DFT results

compound & space group & system & theory & result & measured \\
\hline
InAlP2 & P-4m2 & -0.5% biaxial strain in the (001) plane & DFT-PBE & wavenumber of the lowest-lying optical phonon at the Brillouin zone centre (negative if imaginary) 99.36 cm⁻¹; mean electronic dielectric constant ε∞ 9.421; directionally averaged long-wavelength refractive index 3.069 & InAlP2 (alloy, F-43m): refractive index = 2.9251 (film, at 1735.21 nm, spectroscopic ellipsometry at 1.735 µm) \\
rutile-type ZrO2 & P42/mnm & - & HSE06@PBE & calculated band-gap energy 5.6 eV & ZrO2 (phase not stated): band gap = 5.8 eV (gate oxide) \\